Simulation summary

We ran PBEsol on ordered Ga0.25Al0.75P0.5As0.5 [R3m] (in the GaAl3P2Sb2 lattice) (remark: without LO-TO splitting) and found that its highest Γ-point phonon frequency is 382 cm⁻¹. When Hf2InAlC [P4/mmm] is calculated with PET-OMAD-S (machine-learned potential) (remark: without LO-TO splitting), the highest Γ-point phonon frequency is 740 cm⁻¹. When Ta2Ru [I4/mmm] is calculated with PBEsol (remark: without LO-TO splitting), the highest Γ-point phonon frequency is 204 cm⁻¹. We ran PBEsol on RbNbSe3 [Cmc21] (ε_biax = -1% in the (001) plane) (remark: without LO-TO splitting) and found that its highest Γ-point phonon frequency is 312 cm⁻¹. We ran PET-OMat-S (machine-learned potential) on zinc silicon nitride [I-42d] (ε_biax = +1% in the (110) plane) (remark: without LO-TO splitting) and found that its highest Γ-point phonon frequency is 847 cm⁻¹. When zinc-blende GaN [F-43m] (+3% biaxial strain in the (110) plane) is calculated with r2SCAN (remark: without LO-TO splitting), the highest Γ-point phonon frequency is 530 cm⁻¹. When unstrained GaN (F-43m) is measured, the highest zone-centre phonon is 552 cm⁻¹. We ran MACE-MPA-0 (machine-learned potential) on VMnZn [I4mm] (remark: without LO-TO splitting) and found that its highest Γ-point phonon frequency is 270 cm⁻¹. We ran PBEsol on Na3In2GaO6 [C2/m] (in the Ag3In2GaO6 lattice) (remark: without LO-TO splitting) and found that its highest Γ-point phonon frequency is 601 cm⁻¹. We ran PBEsol on ordered Ba0.8Sr0.2Te [R-3m] (uniaxial [0001] strain of +3.6%, laterally clamped) (remark: without LO-TO splitting) and found that its highest Γ-point phonon frequency is 140 cm⁻¹. We ran PET-OMat-S (machine-learned potential) on BaNiAs [P-6m2] (remark: without LO-TO splitting) and found that its highest Γ-point phonon frequency is 211 cm⁻¹. We ran SevenNet-0+D3(BJ) (machine-learned potential) on CaHfSi2O7 [C2] (remark: without LO-TO splitting) and found that its highest Γ-point phonon frequency is 991 cm⁻¹. When scandium disilicide [P6/mmm] (in the YSi2 lattice) is calculated with MACE-MPA-0 (machine-learned potential) (remark: without LO-TO splitting), the highest Γ-point phonon frequency is 373 cm⁻¹.